Computed values

zinc aluminum selenide (I-4, no. 82) / r2SCAN / average linear thermal expansion coefficient at 1000 K 8.8 10⁻⁶/K / average linear thermal expansion coefficient at 1300 K 8.9 10⁻⁶/K
orthorhombic tungsten telluride / r2SCAN+rVV10 / average linear thermal expansion coefficient at 100 K 5.5 10⁻⁶/K / average linear thermal expansion coefficient at 200 K 6.5 10⁻⁶/K / average linear thermal expansion coefficient at room temperature 6.6 10⁻⁶/K / average linear thermal expansion coefficient at 400 K 6.7 10⁻⁶/K / average linear thermal expansion coefficient at 500 K 6.6 10⁻⁶/K / average linear thermal expansion coefficient at 700 K 6.5 10⁻⁶/K
Mg$_{3}$Ta$_{2}$Al$_{18}$ (Fd-3m, no. 227) / r2SCAN / average linear thermal expansion coefficient at 100 K 7.3 10⁻⁶/K / average linear thermal expansion coefficient at 200 K 11.9 10⁻⁶/K / average linear thermal expansion coefficient at room temperature 13.3 10⁻⁶/K / average linear thermal expansion coefficient at 400 K 13.9 10⁻⁶/K / average linear thermal expansion coefficient at 500 K 14.2 10⁻⁶/K / average linear thermal expansion coefficient at 700 K 14.5 10⁻⁶/K
211 MAX phase vanadium aluminium carbide / r2SCAN / average linear thermal expansion coefficient at 100 K 2.3 10⁻⁶/K / average linear thermal expansion coefficient at 200 K 5.5 10⁻⁶/K / average linear thermal expansion coefficient at room temperature 7.0 10⁻⁶/K / average linear thermal expansion coefficient at 400 K 7.8 10⁻⁶/K / average linear thermal expansion coefficient at 500 K 8.2 10⁻⁶/K / average linear thermal expansion coefficient at 700 K 8.7 10⁻⁶/K; vs experiment: linear thermal expansion coefficient = 9.4 10⁻⁶/K (polycrystal, 298 to 1473 K, dilatometry)
1T-rhodium ditelluride (P-3m1, no. 164) / r2SCAN+rVV10 / average linear thermal expansion coefficient at 100 K 10.4 10⁻⁶/K / average linear thermal expansion coefficient at 200 K 12.3 10⁻⁶/K / average linear thermal expansion coefficient at room temperature 12.8 10⁻⁶/K / average linear thermal expansion coefficient at 400 K 13.0 10⁻⁶/K / average linear thermal expansion coefficient at 500 K 13.1 10⁻⁶/K / average linear thermal expansion coefficient at 700 K 13.3 10⁻⁶/K
Mg$_{3}$Nb$_{6}$O$_{11}$ (P-3m1, no. 164) / r2SCAN / average linear thermal expansion coefficient at 100 K 1.1 10⁻⁶/K / average linear thermal expansion coefficient at 200 K 3.7 10⁻⁶/K / average linear thermal expansion coefficient at room temperature 5.3 10⁻⁶/K / average linear thermal expansion coefficient at 400 K 6.0 10⁻⁶/K / average linear thermal expansion coefficient at 500 K 6.5 10⁻⁶/K / average linear thermal expansion coefficient at 700 K 6.9 10⁻⁶/K
Ga$_{2}$TeS$_{2}$ (I4$_{1}$md, no. 109) / r2SCAN+rVV10 / average linear thermal expansion coefficient at 1000 K 9.8 10⁻⁶/K / average linear thermal expansion coefficient at 1300 K 9.9 10⁻⁶/K
Ti$_{5}$Si$_{4}$ (Pnma, no. 62) / r2SCAN / average linear thermal expansion coefficient at 100 K 3.3 10⁻⁶/K / average linear thermal expansion coefficient at 200 K 6.8 10⁻⁶/K / average linear thermal expansion coefficient at room temperature 8.1 10⁻⁶/K / average linear thermal expansion coefficient at 400 K 8.7 10⁻⁶/K / average linear thermal expansion coefficient at 500 K 9.0 10⁻⁶/K / average linear thermal expansion coefficient at 700 K 9.4 10⁻⁶/K
zirconium dodecaboride (Fm-3m, no. 225) / r2SCAN / average linear thermal expansion coefficient at 1000 K 8.9 10⁻⁶/K / average linear thermal expansion coefficient at 1300 K 9.2 10⁻⁶/K
W$_{3}$MoS$_{8}$ (P-6m2, no. 187) / r2SCAN+rVV10 / average linear thermal expansion coefficient at 100 K 4.1 10⁻⁶/K / average linear thermal expansion coefficient at 200 K 6.2 10⁻⁶/K / average linear thermal expansion coefficient at room temperature 7.0 10⁻⁶/K / average linear thermal expansion coefficient at 400 K 7.4 10⁻⁶/K / average linear thermal expansion coefficient at 500 K 7.6 10⁻⁶/K / average linear thermal expansion coefficient at 700 K 7.7 10⁻⁶/K
TaFeSi (Pnma, no. 62) / r2SCAN / average linear thermal expansion coefficient at 100 K 3.7 10⁻⁶/K / average linear thermal expansion coefficient at 200 K 6.1 10⁻⁶/K / average linear thermal expansion coefficient at room temperature 6.9 10⁻⁶/K / average linear thermal expansion coefficient at 400 K 7.3 10⁻⁶/K / average linear thermal expansion coefficient at 500 K 7.5 10⁻⁶/K / average linear thermal expansion coefficient at 700 K 7.6 10⁻⁶/K
HfTi3C4 (Pm-3m) / r2SCAN / average linear thermal expansion coefficient at 1000 K 8.4 10⁻⁶/K / average linear thermal expansion coefficient at 1300 K 8.5 10⁻⁶/K
chalcopyrite zinc tin diphosphide (I-42d, no. 122) / r2SCAN / average linear thermal expansion coefficient at 1000 K 7.2 10⁻⁶/K / average linear thermal expansion coefficient at 1300 K 7.3 10⁻⁶/K
bixbyite lanthanum(III) oxide / r2SCAN / average linear thermal expansion coefficient at 100 K 3.3 10⁻⁶/K / average linear thermal expansion coefficient at 200 K 6.4 10⁻⁶/K / average linear thermal expansion coefficient at room temperature 7.5 10⁻⁶/K / average linear thermal expansion coefficient at 400 K 8.0 10⁻⁶/K / average linear thermal expansion coefficient at 500 K 8.3 10⁻⁶/K / average linear thermal expansion coefficient at 700 K 8.5 10⁻⁶/K; vs experiment: La2O3 (P-3m1): linear thermal expansion coefficient = 12 10⁻⁶/K (298 to 1273 K)
Ca2Cu3O5 (Cmmm) / r2SCAN / average linear thermal expansion coefficient at 100 K 6.2 10⁻⁶/K / average linear thermal expansion coefficient at 200 K 11.2 10⁻⁶/K / average linear thermal expansion coefficient at room temperature 13.2 10⁻⁶/K / average linear thermal expansion coefficient at 400 K 14.1 10⁻⁶/K / average linear thermal expansion coefficient at 500 K 14.5 10⁻⁶/K / average linear thermal expansion coefficient at 700 K 14.9 10⁻⁶/K
Mg$_{3}$Mo$_{2}$Al$_{18}$ (Fd-3m, no. 227) / r2SCAN / average linear thermal expansion coefficient at 1000 K 14.0 10⁻⁶/K / average linear thermal expansion coefficient at 1300 K 14.0 10⁻⁶/K
langasite-type Ca$_{3}$Al$_{3}$NbSi$_{2}$O$_{14}$ / r2SCAN / average linear thermal expansion coefficient at 100 K 4.1 10⁻⁶/K / average linear thermal expansion coefficient at 200 K 6.6 10⁻⁶/K / average linear thermal expansion coefficient at room temperature 8.0 10⁻⁶/K / average linear thermal expansion coefficient at 400 K 8.8 10⁻⁶/K / average linear thermal expansion coefficient at 500 K 9.2 10⁻⁶/K / average linear thermal expansion coefficient at 700 K 9.7 10⁻⁶/K
InGa$_{7}$As$_{8}$ (F-43m, no. 216) / r2SCAN / average linear thermal expansion coefficient at 1000 K 7.2 10⁻⁶/K / average linear thermal expansion coefficient at 1300 K 7.2 10⁻⁶/K
indium monobismuthide (P4/nmm, no. 129) / r2SCAN+rVV10 / average linear thermal expansion coefficient at 100 K 11.9 10⁻⁶/K / average linear thermal expansion coefficient at 200 K 12.6 10⁻⁶/K / average linear thermal expansion coefficient at room temperature 12.8 10⁻⁶/K / average linear thermal expansion coefficient at 400 K 12.9 10⁻⁶/K / average linear thermal expansion coefficient at 500 K 12.9 10⁻⁶/K / average linear thermal expansion coefficient at 700 K 13.0 10⁻⁶/K; vs experiment: linear thermal expansion coefficient = 60 10⁻⁶/K (along a, 300 K)
wurtzite zinc(II) sulfide (P6$_{3}$mc, no. 186) / r2SCAN / average linear thermal expansion coefficient at 1000 K 8.3 10⁻⁶/K / average linear thermal expansion coefficient at 1300 K 8.4 10⁻⁶/K
calcium difluoride (Fm-3m, no. 225) / r2SCAN / average linear thermal expansion coefficient at 100 K 8.4 10⁻⁶/K / average linear thermal expansion coefficient at 200 K 15.9 10⁻⁶/K / average linear thermal expansion coefficient at room temperature 18.4 10⁻⁶/K / average linear thermal expansion coefficient at 400 K 19.4 10⁻⁶/K / average linear thermal expansion coefficient at 500 K 19.9 10⁻⁶/K / average linear thermal expansion coefficient at 700 K 20.0 10⁻⁶/K; vs experiment: linear thermal expansion coefficient = 19 10⁻⁶/K (fluorite, 273 to 373 K)
Hf$_{3}$Zn$_{3}$N (Fd-3m, no. 227) / r2SCAN / average linear thermal expansion coefficient at 100 K 6.7 10⁻⁶/K / average linear thermal expansion coefficient at 200 K 9.2 10⁻⁶/K / average linear thermal expansion coefficient at room temperature 10.1 10⁻⁶/K / average linear thermal expansion coefficient at 400 K 10.5 10⁻⁶/K / average linear thermal expansion coefficient at 500 K 10.8 10⁻⁶/K / average linear thermal expansion coefficient at 700 K 11.1 10⁻⁶/K
TaZn$_{2}$ (P6$_{3}$/mmc, no. 194) / r2SCAN / average linear thermal expansion coefficient at 1000 K 11.0 10⁻⁶/K / average linear thermal expansion coefficient at 1300 K 11.1 10⁻⁶/K
trinickel nitride (P6$_{3}$22, no. 182) / r2SCAN / average linear thermal expansion coefficient at 1000 K 11.7 10⁻⁶/K / average linear thermal expansion coefficient at 1300 K 12.0 10⁻⁶/K
rhombohedral aluminium carbide (R-3m, no. 166) / r2SCAN / average linear thermal expansion coefficient at 100 K 1.4 10⁻⁶/K / average linear thermal expansion coefficient at 200 K 4.0 10⁻⁶/K / average linear thermal expansion coefficient at room temperature 5.8 10⁻⁶/K / average linear thermal expansion coefficient at 400 K 6.8 10⁻⁶/K / average linear thermal expansion coefficient at 500 K 7.5 10⁻⁶/K / average linear thermal expansion coefficient at 700 K 8.1 10⁻⁶/K
CsCl-type RuSi (Pm-3m) / r2SCAN / average linear thermal expansion coefficient at 100 K 3.9 10⁻⁶/K / average linear thermal expansion coefficient at 200 K 7.2 10⁻⁶/K / average linear thermal expansion coefficient at room temperature 8.3 10⁻⁶/K / average linear thermal expansion coefficient at 400 K 8.8 10⁻⁶/K / average linear thermal expansion coefficient at 500 K 9.0 10⁻⁶/K / average linear thermal expansion coefficient at 700 K 9.2 10⁻⁶/K
MoSi2-type Zr$_{2}$Cu / r2SCAN / average linear thermal expansion coefficient at 100 K 6.5 10⁻⁶/K / average linear thermal expansion coefficient at 200 K 8.3 10⁻⁶/K / average linear thermal expansion coefficient at room temperature 8.8 10⁻⁶/K / average linear thermal expansion coefficient at 400 K 9.0 10⁻⁶/K / average linear thermal expansion coefficient at 500 K 9.1 10⁻⁶/K / average linear thermal expansion coefficient at 700 K 9.2 10⁻⁶/K
Zr$_{3}$Zn$_{3}$C (Fd-3m, no. 227) / r2SCAN / average linear thermal expansion coefficient at 1000 K 11.2 10⁻⁶/K / average linear thermal expansion coefficient at 1300 K 11.4 10⁻⁶/K
D019 WCo$_{3}$ / r2SCAN / average linear thermal expansion coefficient at 1000 K 9.5 10⁻⁶/K / average linear thermal expansion coefficient at 1300 K 9.5 10⁻⁶/K
L12 Mn$_{3}$Ir (Pm-3m, no. 221) / r2SCAN / average linear thermal expansion coefficient at 100 K 7.0 10⁻⁶/K / average linear thermal expansion coefficient at 200 K 10.2 10⁻⁶/K / average linear thermal expansion coefficient at room temperature 11.1 10⁻⁶/K / average linear thermal expansion coefficient at 400 K 11.4 10⁻⁶/K / average linear thermal expansion coefficient at 500 K 11.6 10⁻⁶/K / average linear thermal expansion coefficient at 700 K 11.7 10⁻⁶/K
monoclinic Cu$_{2}$SiS$_{3}$ / r2SCAN / average linear thermal expansion coefficient at 1000 K 12.5 10⁻⁶/K
TaGe2 (P6222) / r2SCAN / average linear thermal expansion coefficient at 1000 K 10.1 10⁻⁶/K / average linear thermal expansion coefficient at 1300 K 10.1 10⁻⁶/K